Calculated properties

Si3GeC6 (space group No. 8), biaxially strained by -1.5% in the (100) plane by HSE → lowest Γ-point phonon frequency excluding acoustic modes (imaginary reported as negative) 172.2 cm-1
Ga3AlNAs3 (space group No. 6), biaxially strained by +1% in the (001) plane by HSE → strain energy 1.752 meV per atom, average of the two in-plane principal stresses (tension taken as positive) 1.655 GPa
Sn3GeSe4 (space group No. 8) by GGA-PBEsol → lowest Γ-point phonon frequency excluding acoustic modes (imaginary reported as negative) 19.59 cm-1
MgYNO (space group No. 123) by LDA (remark: without LO-TO splitting) → highest Γ-point phonon frequency 531 cm-1
Mg2Cd2HgTe5 (space group No. 160) by GGA-PBEsol (remark: without LO-TO splitting) → highest Γ-point phonon frequency 269 cm-1
ZrTiS4 (space group P2/m) by r²SCAN+D3(BJ) (remark: without LO-TO splitting) → highest Γ-point phonon frequency 355 cm-1
Al3GaO4 (space group No. 1), uniaxial [001] strain of +2.4%, laterally clamped by r²SCAN → lowest Γ-point phonon frequency excluding acoustic modes (imaginary reported as negative) 153.4 cm-1, average electronic part of the relative permittivity 3.896, n∞ (orientational average) 1.974
SrNiSi (space group P4/nmm), +1% biaxial strain in the (001) plane by GGA-PBEsol → lowest Γ-point phonon frequency excluding acoustic modes (imaginary reported as negative) 83.58 cm-1
ZrS3 (space group P21/m), +2% uniaxial strain along [100] by PET-OMat-S+D3(BJ) (machine-learned potential) → lowest Γ-point phonon frequency excluding acoustic modes (imaginary reported as negative) 74.22 cm-1
Pd2AuZn3 (space group No. 123), pressurized to 10 GPa by GGA-PBEsol → mean atomic volume 13.5 Å³ per atom
Sr2La2Ag2Se5S (space group No. 12) by PBEsol+D3(BJ) → CBM effective mass 0.41 mₑ
MgGeN2 (magnesium germanium nitride) (space group No. 122) by WC → theoretical lowest direct bandgap 2.433 eV; vs observed: MgGeN2 (Pna21): band gap 4.28 eV (film, optical transmittance)
HgZn4STe4 (space group No. 160), uniaxial [1-100] strain of +0.5% by r²SCAN50+SOC → theoretical VBM–CBM gap 2.67 eV
CdSiN2 (space group No. 122), pressurized to 5 GPa by HISS+SOC → theoretical lowest direct bandgap 4.535 eV
MnFe2 (space group No. 63), biaxially strained by +2.4% in the (100) plane by PET-OMat-S (machine-learned potential) (remark: without LO-TO splitting) → highest Γ-point phonon frequency 250 cm-1
Ti2PdAg (space group P4/mmm) by GGA-PBEsol → average electron speed at the Fermi level 3.251 10⁵ m/s, Hill-averaged shear modulus GH 53.68 GPa, Young's modulus E in the Hill approximation 143.6 GPa, elastic modulus C11 225.8 GPa, elastic modulus C12 98.69 GPa, elastic modulus C13 117.6 GPa